InBiSTe2, 2D sheet by PW91 -> calculated min. direct gap 1.015 eV
rock-salt scandium nitride (Fm-3m, no. 225) by r2SCANh -> calculated min. direct gap 1.966 eV [experiment: smallest direct gap = 2.1 eV (rock-salt)]
h-boron nitride (P63/mmc, no. 194), +2% biaxial strain in the (0001) plane, other dimensions held by GW (G0W0 from PBE) -> calculated min. direct gap 4.872 eV [experiment: BN (hexagonal layered, P63/mmc): smallest direct gap = 6.36 eV (film, 300 K, photocurrent excitation spectroscopy)]
rhombohedral CdZnSeTe (R3m, no. 160), on the lattice of MgZnSeTe by PBE0@PBE -> calculated min. direct gap 2.358 eV
FeSi-type ruthenium monosilicide (P213, no. 198) by GW (G0W0 from PBE) (remark: doubtful: the step to a band edge, which was taken from another method's bands, may not hold here) -> calculated min. direct gap 0.421 eV [experiment: band gap = 0.26 eV (electrical transport)]
trigonal Pb8SSe4Te3 (P3m1, no. 156) by r2SCAN0 -> calculated min. direct gap 2.273 eV
monoclinic Mg5Sn2O7 (magnesium tin oxide) (C2/m, no. 12), on the lattice of Mg5Zn2O7 by optB86b-vdW -> calculated min. direct gap 0.584 eV
HfSn3Se6S2, 2D sheet, -0.75% biaxial strain in its plane by PBE0@PBE -> calculated min. direct gap 1.598 eV